1. monoclinic hafnium zirconium palladium germanide Hf3ZrPd4Ge4 in Pm, no. 6, +0.5% equibiaxial strain in (001): PBE0 cell volume per atom 16.9 Å³/atom
2. monoclinic W6Si3C2N in P2, no. 3, -0.5% equibiaxial strain in (001): DFT-HSE06 cell volume per atom 12.8 Å³/atom
3. C14H8Se2 in P21/c, at 6 GPa: HSE06+D3 cell volume per atom 9.2 Å³/atom [measured: C14H8Se2 (P21/c) at ambient pressure: volume 12.07 Å³/atom (298 K, diffraction)]
4. orthorhombic manganese cobalt silicide Mn2Co3Si in Cmmm, no. 65: DFT-PBEsol cell volume per atom 10.9 Å³/atom
5. rhombohedral Li2Lu2Pd2PbSi in R3m, no. 160: PET-OMat-S (machine-learned potential) cell volume per atom 17.7 Å³/atom
6. hexagonal niobium sulfide NbS in P63/mmc, no. 194, wurtzite input cell: DFT-r2SCAN cell volume per atom 18.8 Å³/atom [measured: NbS (P-6m2): volume 15.55 Å³/atom (diffraction)]
7. orthorhombic barium cobalt copper silicide Ba4CoCuSi6 in Fmm2, no. 42: DFT-PBEsol cell volume per atom 24.0 Å³/atom
8. tetragonal ZnPb4Se4Te in I4mm, no. 107: DFT-PBEsol cell volume per atom 27.9 Å³/atom
9. LuPt3Ge in P4mm: optB88-vdW cell volume per atom 19.1 Å³/atom
10. tetragonal nickel lead germanide Ni5PbGe in P4/mmm, no. 123: DFT-r2SCAN cell volume per atom 13.2 Å³/atom
11. TaMoW4 in C2/m: DFT-r2SCAN cell volume per atom 16.2 Å³/atom
12. AgInTe2 in Amm2: SevenNet-l3i5 (machine-learned potential) cell volume per atom 35.2 Å³/atom [measured: AgInTe2 (I-42d): volume 33.02 Å³/atom (diffraction)]
13. Y4CuO7 in C2/m: r2SCAN+rVV10 cell volume per atom 12.7 Å³/atom
14. tetragonal Ti-Ga compound Ti3Ga in I4/mmm, no. 139: DFT-PBEsol cell volume per atom 15.7 Å³/atom [measured: Ti3Ga (P63/mmc): volume 16.54 Å³/atom (diffraction)]
15. orthorhombic V-Mn compound VMn in Imma, no. 74: DFT-PBEsol cell volume per atom 11.5 Å³/atom [measured: VMn (Pm-3m): volume 12.19 Å³/atom (diffraction)]
16. orthorhombic Ag-Cu-Au-Sn compound AgCuAu2Sn2 in Immm, no. 71: DFT-r2SCAN cell volume per atom 19.2 Å³/atom
17. K2TaAlO6 in Fm-3m, -1.5% uniaxial strain along [001]: DFT-r2SCAN cell volume per atom 11.8 Å³/atom
18. CoNiAgCu in Pmm2, -1% uniaxial strain along [001]: DFT-r2SCAN cell volume per atom 12.7 Å³/atom
19. monoclinic Hf-Pt-Pd compound Hf4Pt3Pd in Pm, no. 6: DFT (LDA) cell volume per atom 17.8 Å³/atom
20. cubic copper silicide CuSi2 in Fm-3m, no. 225: PET-OMat-S (machine-learned potential) cell volume per atom 15.1 Å³/atom
21. Hf7W6O30 in P3: DFT-PBEsol cell volume per atom 13.7 Å³/atom
22. orthorhombic LiTiNO in Pmmn, no. 59: DFT-PBEsol cell volume per atom 9.0 Å³/atom
23. orthorhombic TiSi2C3 in Cmc21, no. 36: PET-OMat-S (machine-learned potential) cell volume per atom 11.3 Å³/atom
24. cubic Ti-Rh-Ga compound TiRh2Ga in Fm-3m, no. 225: DFT-PBEsol cell volume per atom 13.9 Å³/atom